Crystal & Symmetry & System & expt. & Theory & Remark & Result \\
\hline
Sc$_4$NiCu$_2$Ga & R$\bar{3}$m & (11$\bar{2}$0) surface plane, 11.4 Å thick film & - & DFT-PBEsol & - & surface energy 1.44 J/m² \\
V$_{15}$Al & Pm$\bar{3}$m & - & - & DFT-PBEsol & - & density of states within about 0.4 eV of the Fermi energy 1.412 states/eV per atom \\
ZrSSe & Pmn21 & - & ZrSSe (alloy, P-3m1): band gap = 1.32 eV (optical absorption) & DD-RSH-CAM & - & computed widest DOS gap near the Fermi level E$_F$ 1.466 eV; computed ε(lowest unoccupied) − ε(highest occupied) 1.466 eV \\
L21 MnFe$_2$Ge & - & (110) surface plane, 4.0 Å thick film & - & hybrid DFT (HSE06) & doubtful & work function 4.21 eV \\
TiCoSi & P$\bar{6}$2m & substitutional In on the Ti site (InTi), sublattice concentration 1/9 & - & DFT (r2SCAN) & - & lattice constant a 6.003 angstrom; c-axis lattice parameter 3.715 angstrom; mean dopant–neighbour distance over the 15 closest atoms 2.841 angstrom; change in cell volume per atom 1.448 % \\
Tl$_2$SeCl$_2$Br$_4$ & I4/m & - & - & MACE-MPA-0 (machine-learned potential) & - & ΔH$_f$ -0.70 eV/atom \\
MnNi$_3$Zn$_2$ & P$\bar{3}$m1 & - & - & DFT-PBEsol & - & lowest zone-center optical phonon frequency (negative if imaginary) 81.26 cm-1 \\
Ba$_2$P & Fd$\bar{3}$m & (001) surface plane, 9.8 Å thick film & - & DFT (r2SCAN) & - & mean nearest-neighbour distance 3.133 angstrom; slab thickness d between the centres of the outermost atoms 6.992 angstrom; minimum nearest-neighbour distance 3.089 angstrom \\
CaC$_4$O$_4$ & I4$_1$/amd & (110) surface plane, 4.9 Å thick film & - & DFT-PBEsol & - & IP 6.79 eV \\
Ni2MnGa & I4/mmm & (100) surface, 5.6 Å film & - & WC & - & net magnetic moment μ 1.08 μ_B/atom \\
TiMnRuSn & F$\bar{4}$3m & (110) surface plane, 8.7 Å thick film & - & MVS & doubtful & work function 4.33 eV \\
Zr$_8$Au & I4/mmm & (100) surface plane, 19.1 Å thick film & - & hybrid DFT (HSE06) & - & density of states within about 0.2 eV of the Fermi energy 0.833 states/eV per atom \\
CdSn2O2Br2 & C2/m & sheet, 3 layers & - & HSE12s & - & computed minimum direct band gap 2.897 eV \\
Nb$_7$Rh & R$\bar{3}$m & neutral Nb vacancy (VNb) (site 1 of 3), 32-atom supercell, Rh-rich conditions & - & DFT-PBEsol & - & formation energy 3.24 eV \\
cementite (Fe3C) & Pnma & - & - & PBEsol+DMFT & - & largest screened d-shell local moment in the paramagnetic phase 1.139 Bohr magnetons; max. d-shell μ$_{inst}$ 2.087 Bohr magnetons; effective mass enhancement 2.451 \\
Sr2UCu2S5 & C2/m & (010) surface, 3.9 Å film & - & hybrid DFT (HSE06) & - & net magnetic moment μ 0.20 μ_B/atom \\